Formula	Symmetry	System	Functional	Remark	Result	observed
2H-carborundum	P6₃mc	started as wurtzite	DFT-PBE	-	isotropic shear modulus μ (Hill approximation) 184.2 GPa; Young's modulus (Voigt–Reuss–Hill average) 429.2 GPa; total energy with respect to the Imm2 structure -362.4 meV/atom	SiC (alpha, P63mc): shear modulus = 178 GPa (ceramic, 298 K, sintered, >98 wt% SiC, bulk density 3.14-3.18 g/cm3); SiC (phase not stated): Young's modulus = 470 GPa (293 K)
monoclinic Al1 Ga2 N3	Cm	+0.75% biaxial strain in the (001) plane	HSE06@PBE	-	theoretical band gap 3.81 eV	Al1 Ga2 N3 (alloy, P63mc): band gap = 4.09 eV (film, photoluminescence peak)
cubic BaZrO3	Pm-3m	+3% biaxial strain in the (001) plane	AM05	doubtful	m_h* (harmonic average over directions) 1.248 m_e	-
monoclinic Au2 Cl1 I5 Rb2	Cm	-	DFT-PBEsol	-	average electron effective mass 0.14 m_e	-
rhombohedral In1 N5 Sc3 Y1	R3m	+3.6% biaxial strain in the (0001) plane	rVV10	-	theoretical E_g^dir 1.463 eV	-
W2S3Se	P3m1	-	rev-vdW-DF2	doubtful	DOS within ~0.2 eV of E_F 0.340 states/eV per atom	-
monoclinic C1 Ge3 Si3 Sn1	Cm	-	DFT-PBEsol	-	minimum first-shell coordination distance d_min of Si 1.898 Å; longest Si–neighbour distance in the first coordination sphere 2.384 Å	-
Sn2GeSi	Pm	-	PET-OMat-S (machine-learned potential)	-	average volume per atom 28.9 Å^3/atom	-
trigonal Cu2 S1 Se1	P3m1	-	DFT-PBE	doubtful: it includes the strain energy of another functional's geometry	formation energy per atom -0.16 eV per atom	-
NaBaNbBiO6	F-43m	at 12 GPa	DFT-PBEsol	-	DOS within ~0.2 eV of E_F 0.166 states/eV per atom	-
orthorhombic Co1 Ni4 Si10	Immm	+2.4% biaxial strain in the (001) plane	PET-OMat-S (machine-learned potential)	-	E_strained − E_unstrained 9.740 meV/atom; average in-plane stress (tensile positive) 4.918 GPa	-
trigonal Co2 Ru3	P-3m1	-	DFT-PBEsol	-	net spin moment 0.46 μB/atom	-